Simulation summary

Ca6S5 (space group C2/m, no. 12) by HSE => theoretical widest gap near the Fermi level 2.285 eV, theoretical gap between filled and empty levels 0.938 eV
tetragonal TiSrO3 (space group I4/mcm, no. 140), substitutional molybdenum on the strontium site (Mo_Sr), 1 in 8 by HSE (remark: doubtful) => theoretical widest gap near the Fermi level 1.688 eV; vs experiment: undoped TiSrO3 (perovskite, I4/mcm): band gap = 3.26 eV (single crystal, 3 K, optical absorption)
K2CoV2O7 (space group P-421m) by GGA-PBEsol => theoretical widest gap near the Fermi level 0.652 eV, theoretical gap between filled and empty levels 0.652 eV
NaZnAsO4 (space group I-4), Al substituting for Zn, 1 in 5 by HSE => theoretical widest gap near the Fermi level 4.652 eV, theoretical gap between filled and empty levels 0.000 eV
ordered Ga0.25Al0.75As (space group I-42m, no. 121), neutral gallium on the aluminum site (Ga_Al) (site 2 of 2), 32-atom cell by r2SCAN0 (remark: doubtful) => theoretical widest gap near the Fermi level 2.873 eV; vs experiment: undoped Ga0.25Al0.75As (alloy, F-43m): band gap = 2.0 eV (300 K, indirect, Schottky barrier photoresponse)
Cd2GeAs4 (space group Pnma, no. 62), substitutional sodium on the cadmium site (Na_Cd), 1 in 8 by HSE => theoretical widest gap near the Fermi level 0.539 eV, theoretical gap between filled and empty levels 0.000 eV
Pt2Sn2SSe7 (space group P1, no. 1), neutral selenium on the platinum site (Se_Pt) (next to 6 Se), 36-atom cell by evGW0@r2SCAN => theoretical widest gap near the Fermi level 1.194 eV, theoretical gap between filled and empty levels 1.194 eV
Nb2AlScO8 (space group Cm, no. 8), neutral niobium vacancy (V_Nb) (5-fold site), 36-atom cell by r2SCAN+D3(BJ) => theoretical widest gap near the Fermi level 1.983 eV, theoretical gap between filled and empty levels 0.944 eV